Sr2CoZnO2Se2 (P3m1), -1.5% uniaxial strain along [11-20], other dimensions held by HSE (remark: not the ground state) -> average nearest-neighbor distance 2.162 Å, shortest Se–neighbor distance in the first coordination shell 2.476 Å, maximum distance from Se to its first-shell neighbors 2.508 Å
Nb2O2IBr3 (P1, no. 1) by rVV10 -> compression modulus 34 GPa
MgLaNi2Sb2 (P-3m1, no. 164) by SevenNet-0 (machine-learned potential) -> compression modulus 80 GPa
KInSTe (Cc, no. 9) by WC (remark: doubtful: it includes the strain energy of another functional's geometry) -> ΔH_f -0.78 eV per atom
HgBeZn2S2Se2 (P2, no. 3), shear strain of +3% between the [001] and [010] directions by DD-RSH-CAM -> calculated lowest direct bandgap 2.477 eV
TiNiGe (P-6m2, no. 187), lattice fixed to that of TiIrGe by r²SCAN (remark: without LO-TO splitting) -> highest phonon wavenumber at q = 0 (without LO–TO splitting) 227 1/cm
CdIn4Sb4S (R3m, no. 160) by HSE -> calculated energy gap 0.29 eV
YLuSi2O7 (C2, no. 5) by r2SCAN+D3(BJ)-ATM -> electron effective mass m* 0.52 m_0
ZnAlPTe (R3m, no. 160) by LDA -> calculated energy gap 1.11 eV
Lu2InSn3O6 (C2/m), -1% biaxial strain in the (010) plane by SevenNet-l3i5 (machine-learned potential) (remark: without LO-TO splitting) -> highest phonon wavenumber at q = 0 (without LO–TO splitting) 486 1/cm
NiAs-type PtSn (P63/mmc, no. 194), (11-20) biaxial strain, ε = +1.6% by LDA -> cell volume per atom 19.7 A^3/atom; vs expt.: unstrained PtSn (P63/mmc): volume = 19.81 Å³/atom (diffraction)
aluminum thiophosphate (AlPS4) (I-4, no. 82) by r2SCAN+rVV10 (remark: doubtful) -> hole effective mass (harmonic mean over directions) 0.932 m_0